Computed values

At the DFT (PBEsol) level, rutile-type rhodium dioxide shows a compression modulus of 269 GPa.
At the PET-OMAD-S (machine-learned potential) level, BeHg3Te4 [P-43m] shows a compression modulus of 47 GPa.
According to DFT (PBEsol), Ta3HfC4 [P4/mmm] has a compression modulus of 320 GPa.
According to PET-OMat-S (machine-learned potential), ordered Hf0.5Zr1.5AlC [P3m1, no. 156] has a compression modulus of 122 GPa.
At the DFT (PBEsol) level, ordered Mg0.5Hg0.5Se [P3m1, no. 156] shows a compression modulus of 49 GPa.
According to DFT (PBEsol), OsSe2 [Pa-3] has a compression modulus of 182 GPa.
According to vdW-DF-C09, antifluorite lithium selenide [Fm-3m, no. 225] has a compression modulus of 30 GPa.
At the DFT (PBEsol) level, B2 ScRu [Pm-3m, no. 221] shows a compression modulus of 157 GPa.
At the PET-OMAD-S (machine-learned potential) level, Ta2TiC3 [Immm] shows a compression modulus of 280 GPa.
At the DFT (PBEsol) level, akimotoite (magnesium metasilicate) shows a compression modulus of 202 GPa. Experiment gives it a bulk modulus of 212 GPa (ilmenite, adiabatic).
According to DFT (PBEsol), w-boron nitride [P63mc, no. 186] has a compression modulus of 386 GPa. Measurements on it find a bulk modulus of 375 GPa (wurtzite).
According to PET-OMAD-S (machine-learned potential), elpasolite cesium sodium yttrium fluoride [Fm-3m, no. 225] has a compression modulus of 36 GPa.
According to PET-OMAD-S (machine-learned potential), chalcopyrite copper indium telluride has a compression modulus of 48 GPa. As measured, CuInTe2 (I-42d) has a bulk modulus of 45 GPa (at room temperature).
At the DFT (PBE) level, rock-salt SrTe [Fm-3m] shows a compression modulus of 32 GPa. In experiments on it, the bulk modulus is 40 GPa.
At the DFT (PBEsol) level, RhIrAl2 [P4/mmm, no. 123] shows a compression modulus of 230 GPa.
According to DFT (PBEsol), L12 PdCu3 [Pm-3m] has a compression modulus of 179 GPa.
At the DFT (PBE) level, K3AgCl4 [Pm-3m, no. 221] shows a compression modulus of 21 GPa.
According to DFT (PBEsol), rubidium superoxide (RbO2) [I4/mmm, no. 139] has a compression modulus of 26 GPa.
At the MACE-MPA-0 (machine-learned potential) level, InAlNSb [R3m, no. 160] shows a compression modulus of 62 GPa.
At the DFT (r2SCAN) level, platinum (Pt) shows a compression modulus of 273 GPa. Measurements on it find a bulk modulus of 282.7 GPa (fcc, 300 K).
At the DFT (PBEsol) level, ScInN2 [P4/mmm] (+1.8% shear strain between [001] and [110]) shows a compression modulus of 195 GPa.
At the DFT (PBEsol) level, ordered In0.5Al0.5P [P3m1, no. 156] ((0001) plane strained biaxially by +1.6%) shows a compression modulus of 68 GPa.
According to DFT (PBEsol), C15 LaRh2 [Fd-3m, no. 227] has a compression modulus of 154 GPa.
At the PET-OMAD-S (machine-learned potential) level, BeZnTe2 [P-4m2, no. 115] shows a compression modulus of 53 GPa.